Computed values

According to PBE+D3(BJ), the S_{Br} defect in AuBr (space group #70) (1-in-16 doping, with +2% equibiaxial strain parallel to (110)) has a total magnetic moment per cell of 1 μ_B and a maximum atom-resolved spin moment of 0.675 μ_B. According to DFT-LDA, a sheet of Ge2SeTe (space group P21/m) (2 layers) (remark: doubtful: the cells may differ in a second way, such as a distortion that only some of them made, so their differences needn't come from the stated change) has a cleavage energy of 0.46 J/m². At the GGA-PBEsol level, the V_{Hg}⁰ defect in Hg2La (space group #191) (36-atom cell, Hg-rich growth conditions) shows an E_f of 1.43 eV. At the PBE+D3 level, the (010) AlGa2As3 surface (space group #44) (6.0 Å thick) shows a CBM depth below vacuum of 4.91 eV. According to PBE+D3(BJ), NbSSe (space group #187) has a cell length a of 3.361 angstrom and a length of lattice vector c of 12.21 angstrom. At the r2SCAN+D3(BJ) level, InAgK2Cl6 (space group #225) (remark: doubtful: it includes the strain energy of another functional's geometry) shows a formation enthalpy of -1.64 eV per atom. At the optB88-vdW level, the V_{Zn}⁰ defect in L12 Zn3Nb (32-atom cell, Zn-rich growth conditions) (remark: doubtful: it includes the strain energy of another functional's geometry) shows an E_f of 2.41 eV. According to r²SCAN, the Ag_{Hg} defect (8-fold site) in Hg2MgLi4Ge (space group #160) (on 1 of 8 sublattice sites) has a DOS near E_F (about ±0.4 eV) of 0.228 states/eV per atom. At the r²SCAN level, orthorhombic perovskite ZrSrO3 (space group #62) shows an atomic volume of 13.9 A^3/atom. In experiments on it, the volume is 13.79 Å³/atom (diffraction). At the PET-MAD-S 1.6 (machine-learned potential) level, In3PAsSb (space group Imm2) shows a bulk modulus K of 54 GPa. According to PW91, the V_{N}⁰ defect (site 5 of 8) in ordered Ge0.5Si2.5N4 (space group #6) (28-atom supercell, referenced to the pure elements) (remark: doubtful: it includes the strain energy of another functional's geometry) has an E_f of 5.60 eV. According to GGA-PBEsol, the (010) ScCu surface (space group #63) (14.8 Å thick) has a work function Φ of 3.52 eV. According to r²SCAN, the (100) surface of Ta2Se (space group P4/nmm) (5.0 Å film) has a work function Φ of 3.82 eV. At the GGA-PBEsol level, the (111) antifluorite Rb2Se surface (4.6 Å thick) shows an E_vac − E_VBM of 3.05 eV. At the GGA-PBE level, LiNbO3-type TiZnO3 (space group #161) shows a calculated lowest direct band-gap energy E_dir of 2.949 eV. Experimentally, TiZnO3 (R-3) has a band gap of 3.1 eV. According to PET-OMat-S (machine-learned potential), BiSnCuAu (space group #156) has a formation enthalpy of -0.04 eV per atom.